We ran PBEsol on Cu2InMnSe4 [I-42m] and found that its unit-cell edge length a is 5.663 Å, its lattice parameter c is 11.26 Å, its mass density is 5.633 g/cc and its mean nearest-neighbour distance is 2.418 Å.

We ran r2SCAN on tetragonal Pd2AuMg [P42/mmc, No. 131] (+0.5% uniaxial strain along [110]) and found that its unit-cell edge length a is 6.499 Å, its lattice parameter c is 6.046 Å, its mass density is 11.29 g/cc, its mean nearest-neighbour distance is 2.719 Å, its minimum first-shell distance around Pd is 2.687 Å and its longest center-to-vertex distance in the Pd coordination polyhedron is 3.352 Å.

We ran HSE06+D3 on C2F4 [P21/c] (at 6 GPa) and found that its unit-cell edge length a is 4.184 Å, its unit cell dimension b is 5.544 Å, its lattice parameter c is 5.882 Å, its mass density is 2.765 g/cc, its mean nearest-neighbour distance is 1.312 Å and its minimum first-shell distance around C is 1.309 Å.

We ran r2SCAN on tetragonal TiCo2Ni [I-4m2, No. 119] (remark: doubtful) and found that its unit-cell edge length a is 3.642 Å, its lattice parameter c is 7.051 Å, its mass density is 7.970 g/cc and its mean nearest-neighbour distance is 2.534 Å.

When Sb3Ga3N5As [P3m1] is calculated with r²SCAN+D3(BJ), the unit-cell edge length a is 3.244 Å, the lattice parameter c is 22.93 Å, the mass density is 5.714 g/cc, the mean nearest-neighbour distance is 2.044 Å, the minimum first-shell distance around Sb is 2.135 Å and the longest center-to-vertex distance in the Sb coordination polyhedron is 2.246 Å.

We ran HSE06+D3 on monoclinic C26H8F4N4S2 [P21/c, No. 14] (at 0.5 GPa) and found that its unit-cell edge length a is 7.832 Å, its unit cell dimension b is 6.979 Å, its lattice parameter c is 18.69 Å, its mass density is 1.700 g/cc, its mean nearest-neighbour distance is 1.238 Å and its minimum first-shell distance around N is 1.155 Å. Experiment gives C26H8F4N4S2 (P21/c) a = 7.963, b = 7.062, c = 19.111 Å (on the paper's own axes).

We ran HSE06 on monoclinic FeSeO [P21/c, No. 14] (+2.4% biaxial strain in the (100) plane) and found that its unit-cell edge length a is 5.296 Å, its unit cell dimension b is 5.363 Å, its lattice parameter c is 5.478 Å, its mass density is 6.635 g/cc, its mean nearest-neighbour distance is 1.910 Å and its minimum first-shell distance around Se is 1.851 Å.

When hexagonal Fe3Sn [P63/mmc, No. 194] (-0.5% uniaxial strain along [1-100]) is calculated with PBEsol, the unit-cell edge length a is 5.334 Å, the lattice parameter c is 4.258 Å, the mass density is 9.030 g/cc, the mean nearest-neighbour distance is 2.495 Å, the minimum first-shell distance around Sn is 2.670 Å and the longest center-to-vertex distance in the Sn coordination polyhedron is 2.710 Å. Experiment gives unstrained Fe3Sn (D0_19, P63/mmc) a = 5.44, c = 4.36 Å (oxygen-stabilised phase).

When hexagonal LaPt [P63/mmc, No. 194] is calculated with r2SCAN, the unit-cell edge length a is 4.629 Å, the lattice parameter c is 5.736 Å, the mass density is 10.42 g/cc and the mean nearest-neighbour distance is 2.950 Å.

We ran HSE06+D3 on triclinic C4H8N2O2S [P-1, No. 2] and found that its unit-cell edge length a is 5.725 Å, its unit cell dimension b is 7.110 Å, its lattice parameter c is 8.693 Å, its mass density is 1.520 g/cc and its mean nearest-neighbour distance is 1.159 Å. When it is measured, a = 5.777 Å (single crystal, 173 K, single-crystal diffraction, on the paper's own axes).

We ran PBEsol on orthorhombic CrMnAs2 [Pmn21, No. 31] (-0.5% biaxial strain in the (100) plane) and found that its unit-cell edge length a is 3.261 Å, its unit cell dimension b is 5.535 Å, its lattice parameter c is 6.080 Å, its mass density is 7.772 g/cc, its mean nearest-neighbour distance is 2.353 Å and its minimum first-shell distance around Cr is 2.351 Å.

We ran r2SCAN on Ir3Cd7 [Im-3m] and found that its unit-cell edge length a is 9.441 Å, its mass density is 10.76 g/cc, its mean nearest-neighbour distance is 2.759 Å, its minimum first-shell distance around Ir is 2.728 Å and its longest center-to-vertex distance in the Ir coordination polyhedron is 2.805 Å.